DFT results

Compound	Symmetry	Case	Method	Remark	Result	experiment
ordered Ge1.5Si1.5N4	No. 9	vanadium-for-germanium substitution (site 2 of 3), site fraction 1/6	DFT-PBEsol	-	ΔE_sub -0.56 eV	-
3R-TaS2	No. 160	atomically thin sheet, 1 monolayer	DFT-r2SCAN	-	electronic DOS in a window of about ±0.2 eV centered on the Fermi energy 0.724 states/eV per atom	-
PdAg3	No. 139	(100) surface, 4.1 Å slab	PET-OMAD-S (machine-learned potential)	-	surface formation energy 1.30 J m-2	-
Sn3GeSe4	Cm	sheet, 2 layers	rev-vdW-DF2	-	nearest-neighbor distance averaged over all atoms 2.759 Å; thickness excluding van der Waals radii 14.94 Å; mean interlayer spacing ⟨d⟩ 8.290 Å	-
In2AlPSb2	Cm	-	PBE+D3(BJ)	-	effective mass of electrons 0.04 m0	-
NbO2	No. 88	neutral V_{O} center (site 1 of 2), 24-atom supercell	DFT-PBE	-	average outward relaxation of the first-neighbor shell around the defect -0.041 Å; largest host-atom relaxation distance 0.318 Å	-
Heusler TiFe2Sn	No. 225	neutral V_{Sn} center, 32 atoms per supercell, pure elements as reference	DFT-PBEsol	-	ΔEf 4.96 eV	-
ordered Al0.6Ga0.4P	No. 119	-	GFN1-xTB (tight binding)	-	V/N 21.8 A^3/atom	-
TaTiO4	No. 65	(010) surface, 10.2 Å slab	vdW-DF-C09	-	net magnetic moment μ 0.13 μB/atom	-
TaAs	I41md	-	PET-OMat-S+D3(BJ) (machine-learned potential)	-	formation energy -0.59 eV per atom	-
cuprite (Cu2O)	-	(111) surface, 4.9 Å slab	DFT-r2SCAN	-	electron affinity 4.25 eV	Cu2O (cuprite, Pn-3m): electron affinity 3.2 eV
NbMoS4	No. 187	neutral V_{Mo} center, 24-atom supercell	PBE+D3(BJ)	-	electronic DOS in a window of about ±0.4 eV centered on the Fermi energy 0.715 states/eV per atom	-
cubic perovskite BaZrO3	-	neutral V_{Zr} center, 40 atoms per supercell, pure elements as reference	SevenNet-0 (machine-learned potential)	-	ΔEf 15.58 eV	-
SrGa2H2	No. 164	neutral V_{Ga} center, 30 atoms per supercell, pure elements as reference	PET-MAD-S 1.6 (machine-learned potential)	-	ΔEf 2.26 eV	-
kalsilite (KAlSiO4)	No. 173	N_{O} center (2-fold site), dopant: N, 12.5%	DFT-r2SCAN	doubtful	highest spin magnetic moment among all atomic sites 0.558 μB	-
In3AlGa2P2As4	No. 21	-	DFT-PBE	-	formation energy -0.30 eV per atom	-
Ta	Im-3m	(110) surface, 11.6 Å film	DFT-PBEsol	-	electron work function 4.84 eV	work function 4.8 eV (bcc, (110) face)
La2BiGaBr3	No. 123	-	DFT-PBEsol	doubtful: the cell and its end members may not have kept one structure	La3GaBr3–Bi3GaBr3 mixing energy (Pm-3m endmembers as reference) 34.03 meV atom⁻¹	-
MoO3	No. 40	-	LDA+U	-	calculated E_gap 1.32 eV	MoO3 (orthorhombic alpha-MoO3, Pnma): band gap 3.2 eV
MgZnO2	P4/mmm	(110) surface, 4.3 Å film	vdW-DF-C09	-	surface formation energy 1.23 J m-2	-
MgCoO2	No. 31	-	DFT-r2SCAN	not the ground state	highest spin magnetic moment among all atomic sites 2.451 μB	-
In4Si3GeO14	R-3m	-	DFT-PBE	-	effective mass of electrons 0.24 m0	-
LiNbS3	No. 148	(11-20) surface, 9.2 Å slab	SevenNet-l3i5 (machine-learned potential)	-	surface formation energy 0.19 J m-2	-
In	I4/mmm	(100) surface, 3.8 Å film	DFT (LDA)	-	surface formation energy 0.63 J m-2	In (I4/mmm): mean surface energy 0.674 J/m² (high temperature, near melting point)
ordered Zn0.375Cd0.625S0.5Se0.25Te0.25	No. 8	-	DFT-r2SCAN	-	crystal density 5.155 g/cm3; nearest-neighbor distance averaged over all atoms 2.468 Å; cell length a 13.74 Å; lattice parameter b 8.343 Å; lattice parameter c 9.975 Å; lattice angle β of the conventional cell 132.9 °	-
ordered In0.2Al0.8P0.6As0.4	No. 160	neutral As_{P} center (next to 4 Al), 40-atom supercell	AM05	-	calculated occupied-unoccupied gap 1.219 eV	-
β-InSe	-	atomically thin sheet, 1 monolayer	r²SCAN+rVV10	-	electron affinity 4.29 eV	InSe (layered, R3m): electron affinity 4.45 eV (few layers)
IrCu2	P-3m1	neutral H interstitial, under -1.5% of biaxial strain in the (0001) plane ({111} on the underlying cubic axes), 27-atom cell	PW91	-	electronic DOS in a window of about ±0.4 eV centered on the Fermi energy 0.634 states/eV per atom	-
NbVC	No. 156	-	WC	-	electronic DOS in a window of about ±0.2 eV centered on the Fermi energy 0.586 states/eV per atom; average electron speed at the Fermi level 2.413 10⁵ m/s	-
GeAsSe	-	neutral V_{Ge} center (site 1 of 2) in a sheet, 24 atoms per supercell, pure elements as reference	DFT-r2SCAN	-	ΔEf 2.63 eV	-
VSnS4	No. 12	atomically thin sheet, 2L	r²SCAN+D3(BJ)	-	electron affinity 6.33 eV	-
ZrTi2N3	No. 164	(10-10) surface, 5.3 Å slab	DFT-PBEsol	doubtful: the average over energy may be far from the value at the Fermi level itself, and can even change the other way	electronic DOS in a window of about ±0.2 eV centered on the Fermi energy 0.568 states/eV per atom	-